{"formula": "C5H3Cl2HgI2N", "sg": "No. 15", "xc": "DFT-HSE06", "calculated Eg^dir [eV]": 3.43, "calculated Eg (with SOC) [eV]": 3.03, "calculated Eg^dir (with SOC) [eV]": 3.30}
{"formula": "silver rhodium plutonium oxide AgRhPuO6", "sg": "No. 15", "xc": "DFT-HSE06", "calculated Eg^dir [eV]": 0.80}
{"formula": "C2H7N4SBr", "sg": "No. 2", "xc": "DFT-HSE06", "calculated Eg^dir [eV]": 4.43, "calculated Eg (with SOC) [eV]": 4.21}
{"formula": "francium thallium scandium chloride Fr2TlScCl6", "sg": "No. 225", "xc": "r2SCAN+rVV10", "calculated Eg^dir [eV]": 3.68, "calculated Eg (with SOC) [eV]": 3.62, "calculated Eg^dir (with SOC) [eV]": 3.62}
{"formula": "RbGaAs2O7", "sg": "No. 2", "xc": "DFT-HSE06", "calculated Eg^dir [eV]": 5.07, "calculated Eg (with SOC) [eV]": 5.00}
{"formula": "Ba12GaSi3S20", "sg": "No. 6", "xc": "r2SCAN+rVV10", "calculated Eg^dir [eV]": 0.32}
{"formula": "Cs3Hf2P5S18", "sg": "No. 9", "xc": "DFT-HSE06", "calculated Eg^dir [eV]": 3.18, "calculated Eg (with SOC) [eV]": 3.16, "calculated Eg^dir (with SOC) [eV]": 3.18}
{"formula": "sodium indium tin fluoride NaInSn2F8", "sg": "No. 10", "xc": "DFT-HSE06", "calculated Eg^dir [eV]": 4.09, "calculated Eg (with SOC) [eV]": 3.94, "calculated Eg^dir (with SOC) [eV]": 4.08}
{"formula": "LaCrSbO6", "sg": "Cc", "xc": "DFT-HSE06", "calculated Eg^dir [eV]": 2.86, "calculated Eg (with SOC) [eV]": 2.80}
{"formula": "Na2Li2OsO6", "sg": "P-31m", "xc": "DFT-HSE06", "calculated Eg^dir [eV]": 2.61, "calculated Eg (with SOC) [eV]": 2.39, "calculated Eg^dir (with SOC) [eV]": 2.52}
{"formula": "Ba2Ca2BiSbS", "sg": "I4mm", "xc": "DFT-HSE06", "calculated Eg^dir [eV]": 1.02, "calculated Eg (with SOC) [eV]": 0.56, "calculated Eg^dir (with SOC) [eV]": 0.56}
{"formula": "ordered Cs1.5Na0.5MgPb", "sg": "No. 6", "xc": "DFT-HSE06", "calculated Eg^dir [eV]": 0.54, "calculated Eg (with SOC) [eV]": 0.08, "calculated Eg^dir (with SOC) [eV]": 0.34}
{"formula": "barium oxide Ba4O3", "sg": "No. 215", "xc": "DFT-HSE06", "calculated Eg^dir [eV]": 0.72, "calculated Eg (with SOC) [eV]": 0.45}
{"formula": "RbNiPS4", "sg": "No. 140", "xc": "r2SCAN+rVV10", "calculated Eg^dir [eV]": 1.26}
{"formula": "cesium actinium magnesium sulfide CsAcMgS3", "sg": "No. 11", "xc": "r2SCAN+rVV10", "calculated Eg^dir [eV]": 3.44, "calculated Eg (with SOC) [eV]": 3.38}
{"formula": "Ba3Lu2O5F2", "sg": "No. 139", "xc": "DFT-HSE06", "calculated Eg^dir [eV]": 5.11, "calculated Eg (with SOC) [eV]": 5.02, "calculated Eg^dir (with SOC) [eV]": 5.02}
{"formula": "thulium chromite", "sg": "No. 62", "measured": "optical gap = 3.29 eV (from a Tauc plot for a direct gap, at an unstated temperature, by diffuse reflectance, on a powder)", "xc": "DFT-HSE06", "remark": "4f levels left out", "calculated Eg^dir [eV]": 4.52}
{"formula": "C4H4CoN2O6V2", "sg": "No. 15", "xc": "DFT-HSE06", "calculated Eg^dir [eV]": 3.00}
{"formula": "C11H15Cl2NO2", "sg": "No. 4", "xc": "DFT-HSE06", "calculated Eg^dir [eV]": 5.18, "calculated Eg (with SOC) [eV]": 5.18}
{"formula": "wurtzite CoO", "sg": "P63mc", "xc": "GW (G0W0 from r2SCAN)", "calculated Eg^dir [eV]": 1.05, "calculated Eg (with SOC) [eV]": 1.04, "quasiparticle weight at the valence band maximum": 0.64, "renormalisation factor Z at the conduction-band minimum": 0.78}
{"formula": "PtGeS3", "sg": "No. 12", "xc": "GW (G0W0 from r2SCAN)", "calculated Eg^dir [eV]": 2.18, "quasiparticle weight at the valence band maximum": 0.76, "renormalisation factor Z at the conduction-band minimum": 0.80, "calculated Eg (with SOC) [eV]": 2.12, "calculated Eg^dir (with SOC) [eV]": 2.12}
{"formula": "potassium sodium iridium oxide K3Na2IrO6", "sg": "No. 12", "xc": "DFT-HSE06", "calculated Eg^dir [eV]": 0.98}
{"formula": "Na3Sr2YbBi3", "sg": "Amm2", "xc": "DFT-HSE06", "calculated Eg^dir [eV]": 0.70, "calculated Eg (with SOC) [eV]": 0.17, "calculated Eg^dir (with SOC) [eV]": 0.17}
{"formula": "ZnMnSeS", "sg": "R3m", "xc": "DFT-HSE06", "calculated Eg^dir [eV]": 2.96}